According to PBEsol+SOC, Al8Cr (space group No. 139) has a magnetic moment per atom of 0.26 μB/atom. At the PBEsol level, Ca3GeO5 (space group P-43m) shows an atomic volume of 14.2 Å^3/atom. At the r²SCAN level, ZrPdF6 (space group No. 148) (at 4.5 GPa) shows a near-Fermi-level density of states (DOS, window half-width ≈ 0.2 eV) of 1.099 states/eV per atom. According to r²SCAN, 21H-SiC (space group P3m1) (+3% biaxial strain in the (0001) plane) has an atomic volume of 10.9 Å^3/atom. When unstrained SiC (27-layer polytype, R3m) is measured, the volume is 10.34 Å³/atom (diffraction). At the HISS level, Al2PtCo3Rh2 (space group No. 47) shows a calculated Eg of 0.00 eV. At the LDA level, YOI (space group No. 166) (+2.4% biaxial strain in the (0001) plane, other dimensions held) shows a me* of 1.30 m_0. According to HSE06, InSbO4 (space group No. 65) has a calculated Eg of 2.42 eV. According to r²SCAN, Cu2ScLuO2Se2 (space group No. 99) (-4.5% uniaxial strain along [110], other dimensions held) has a me* of 1.07 m_0. According to PET-OMat-S (machine-learned potential), SnTi3 (space group No. 221) has an atomic volume of 18.0 Å^3/atom. According to HSE06, ordered Ti2Sn0.5Si0.5C (space group No. 187) (+0.5% uniaxial strain along [11-20]) has a near-Fermi-level density of states (DOS, window half-width ≈ 0.2 eV) of 0.307 states/eV per atom, an E_strain of 0.310 meV atom⁻¹ and an axial stress under uniaxial loading (tensile positive) of 1.491 GPa. At the WC level, ordered In0.5Ga0.5P0.5Sb0.5 (space group No. 115) shows a calculated Eg of 0.00 eV. According to PBEsol, NbHfAgC (space group No. 10) has a bulk modulus of 156 GPa. At the LDA level, D022 Pd3Nb (-2.4% biaxial strain in the (001) plane) shows a mean Fermi velocity ⟨vF⟩ of 4.699 10⁵ m/s, an E_strain of 19.97 meV atom⁻¹ and a mean in-plane normal stress in the tension-positive convention of -9.188 GPa. According to PBEsol, U2NiZnSn2 (space group P-6m2) has a lattice parameter a of 4.825 Å, a unit-cell edge length c of 5.722 Å, a mass density of 12.05 g/cm³ and an average distance from each atom to its closest neighbor of 2.748 Å. According to HSE06, NbCa3N3 (space group No. 63) has a calculated Eg of 1.28 eV. According to rev-vdW-DF2, ordered HfS1.2Te0.8 (space group No. 156) (+2.25% biaxial strain in the (0001) plane) has an atomic volume of 25.9 Å^3/atom.